{"compound": "L10 PtPd", "system": "(001) plane strained biaxially by -0.5%", "method": "DFT-PBEsol", "lattice parameter a [Å]": 2.738, "lattice parameter c [Å]": 3.927, "ρ_calc [g cm⁻³]": 17.01, "mean nearest-neighbour (NN) spacing [Å]": 2.738, "shortest bond length from Pt to its first coordination sphere [Å]": 2.738, "longest Pt–neighbour distance in the first coordination sphere [Å]": 2.757}
{"compound": "thallium indium sulfide (TlInS₂)", "space_group": "R-3m", "method": "RPBE", "electron effective mass m* [m0]": 0.27}
{"compound": "MoSiC₂", "space_group": "P3m1", "system": "(10-10) plane strained biaxially by +0.8%", "method": "PET-OMat-S (machine-learned potential)", "mean atomic volume [A^3/atom]": 11.7}
{"compound": "Ti4Nb2CN", "space_group": "P-3m1", "method": "PET-OMat-S (machine-learned potential)", "E_f [eV per atom]": -0.67}
{"compound": "V₂Ni intermetallic", "space_group": "Fm-3m", "system": "at p = 3 GPa", "method": "WC", "density of states within about 0.2 eV of the Fermi energy [states/eV per atom]": 1.874, "mean Fermi velocity ⟨v_F⟩ [10⁵ m/s]": 2.372}
{"compound": "Zn3S2Se", "space_group": "C222", "system": "-1.2% uniaxial strain along [010]", "method": "DFT-PBE", "longest S–neighbour distance in the first coordination sphere [Å]": 2.406, "mean ε_trans [%]": 0.331}
{"compound": "zirconium molybdenum nitride (ZrMoN₂)", "space_group": "Pmm2", "method": "SevenNet-0 (machine-learned potential)", "wavenumber of the lowest-lying optical phonon at the Brillouin zone centre (negative if imaginary) [1/cm]": 126.7}
{"compound": "lithium silver hydride (LiAgH₂)", "space_group": "R-3m", "method": "DFT-PBEsol", "remark": "without LO-TO splitting", "maximum zone-center phonon frequency (no LO-TO splitting) [1/cm]": 947}
{"compound": "Ga3YN4", "space_group": "Cm", "method": "WC", "direction-averaged hole mass m_h (harmonic mean) [m0]": 1.732}
{"compound": "SnSiO4", "space_group": "Cmmm", "system": "at 3 GPa", "method": "DFT (LDA)", "direction-averaged hole mass m_h (harmonic mean) [m0]": 1.302}
{"compound": "rubidium silver fluoride (RbAgF₃)", "space_group": "Pm-3m", "method": "DFT (LDA)", "wavenumber of the lowest-lying optical phonon at the Brillouin zone centre (negative if imaginary) [1/cm]": 75.56}
{"compound": "BaS2", "space_group": "I4/mmm", "method": "DFT-PBEsol", "remark": "doubtful", "low-frequency dielectric constant": 15.0}
{"compound": "TiPt₂S₂Se₄", "system": "two-dimensional structure, uniaxial Δa/a_0 = +2%, with a the shortest lattice vector", "method": "DFT (r2SCAN)", "lattice parameter a [Å]": 3.678, "b-axis lattice constant [Å]": 18.17, "mean nearest-neighbour (NN) spacing [Å]": 2.445, "thickness t measured between outermost atomic centres [Å]": 3.106, "shortest bond length from Se to its first coordination sphere [Å]": 2.471, "longest Se–neighbour distance in the first coordination sphere [Å]": 2.649}
{"compound": "corderoite (Hg₃S₂Cl₂)", "system": "at p = 1 GPa", "method": "PBE+D3(BJ)", "mean atomic volume [A^3/atom]": 24.2, "expt.": "Hg3S2Cl2 (I213) at ambient pressure: volume 25.52 Å³/atom (diffraction)"}
{"compound": "lanthanum yttrium tantalum oxide (LaYTa₂O₈)", "space_group": "P2", "system": "(001) plane strained biaxially by +2.4%", "method": "SevenNet-l3i5 (machine-learned potential)", "mean atomic volume [A^3/atom]": 13.8}
{"compound": "HgZnSe2", "space_group": "P3m1", "method": "DFT (LDA)", "mean atomic volume [A^3/atom]": 24.8}
{"compound": "hafnium titanium oxide (Hf₃TiO₈)", "space_group": "C222", "method": "SevenNet-l3i5 (machine-learned potential)", "mean atomic volume [A^3/atom]": 13.6}
{"compound": "hexagonal GeSb4Te7", "space_group": "P-3m1", "system": "+0.5% biaxial strain in the (0001) plane", "method": "rev-vdW-DF2", "mean atomic volume [A^3/atom]": 31.8}
{"compound": "zirconium titanium silicide (ZrTi₃Si₄)", "space_group": "Pmmm", "method": "DFT-PBEsol", "wavenumber of the lowest-lying optical phonon at the Brillouin zone centre (negative if imaginary) [1/cm]": 73.08}
{"compound": "Fe₂CoPd₂Ni₃ intermetallic", "space_group": "C2/m", "system": "(010) plane strained biaxially by +0.8%", "method": "DFT-PBEsol", "longest Pd–neighbour distance in the first coordination sphere [Å]": 2.576}
{"compound": "lithium nickel tantalum oxide (Li₂NiTa₂O₇)", "space_group": "Cmcm", "method": "PBE+U", "magnetic moment [μB per atom]": 0.00}
{"compound": "thallium telluride (Tl₅Te₃)", "space_group": "I4/mcm", "system": "+2% equibiaxial strain in (100), other strain components zero", "method": "PET-OMat-S (machine-learned potential)", "ΔE vs. the undeformed cell [meV atom⁻¹]": 4.359, "mean in-plane stress σ_∥ (positive = tensile) [GPa]": 0.971}
{"compound": "Mn₂AlGa₂ intermetallic", "space_group": "Cmmm", "method": "MACE-MPA-0 (machine-learned potential)", "mean atomic volume [A^3/atom]": 14.2}
{"compound": "MnSb2Se4", "space_group": "C2/m", "system": "spins ferromagnetic", "method": "DFT (r2SCAN)", "magnetic moment [μB per atom]": 0.71}